* Nb4AlC3 MAX phase: HSEsol lattice parameter along the a axis 3.111 angstrom, lattice constant c 24.005 angstrom; vs experiment: a = 3.12, c = 24.12 Å (MAX phase)
* chromium germanium carbide MAX phase: r²SCAN+D4 lattice parameter along the a axis 2.997 angstrom, lattice constant c 11.924 angstrom; vs experiment: a = 2.955, c = 12.107 Å (powder XRD)
* Ba3GeS5 in Pnma: vdW-DF2 lattice parameter along the a axis 12.415 angstrom, b 9.771 angstrom, lattice constant c 8.944 angstrom; vs experiment: a = 12.053, b = 9.55, c = 8.598 Å (296 K, diffraction, on the paper's own axes)
* In2Te3 (diindium tritelluride) in Imm2: DFT (PBEsol) lattice parameter along the a axis 4.361 angstrom, b 13.042 angstrom, lattice constant c 6.154 angstrom
* L12 NbRh3: r²SCAN+D4 lattice parameter along the a axis 3.856 angstrom; vs experiment: a = 3.865 Å (L1_2)
* MnGa4 in Im-3m: RPBE lattice parameter along the a axis 5.653 angstrom; vs experiment: a = 5.596 Å (cubic PtHg4 type, 300 K, powder X-ray diffraction)
* WAl4 in Cm: r²SCANh lattice parameter along the a axis 5.234 angstrom, b 17.676 angstrom, lattice constant c 5.195 angstrom, beta 99.68 degrees
* beta-MnS in F-43m: vdW-DF3-opt2 lattice parameter along the a axis 5.415 angstrom; vs experiment: a = 5.61 Å (zincblende, red form)
* NH4Cl (ammonium chloride) in P-43m: r²SCAN+D4 lattice parameter along the a axis 3.810 angstrom
* Cs2TlAgBr6 in Fm-3m: PBE+D3 lattice parameter along the a axis 11.135 angstrom; vs experiment: a = 11.08 Å
* hcp hafnium in P6_3/mmc: optB88-vdW lattice parameter along the a axis 3.181 angstrom, lattice constant c 5.034 angstrom; vs experiment: a = 3.188, c = 5.042 Å (α, hcp, 273 K)
* layered perovskite distrontium ruthenate in I4/mmm: PBE+D3 lattice parameter along the a axis 3.854 angstrom, lattice constant c 12.785 angstrom; vs experiment: a = 3.873, c = 12.732 Å (diffraction)
* sulvanite Cu3VS4 in P-43m: BEEF-vdW lattice parameter along the a axis 5.470 angstrom; vs experiment: a = 5.391 Å (sulvanite, X-ray diffraction)
* BaTm2CuO5 in Pnma: r²SCAN+D4 lattice parameter along the a axis 11.982 angstrom, b 5.582 angstrom, lattice constant c 7.021 angstrom; vs experiment: a = 12.101, b = 5.628, c = 7.079 Å (diffraction, on the paper's own axes)
* B2 HfCo in Pm-3m: r²SCAN0 lattice parameter along the a axis 3.210 angstrom; vs experiment: a = 3.164 Å (diffraction)
* cubanite (CuFe2S3): BLYP lattice parameter along the a axis 6.377 angstrom, b 11.222 angstrom, lattice constant c 6.499 angstrom; vs experiment: a = 6.22, b = 11.1, c = 6.46 Å (diffraction, on the paper's own axes)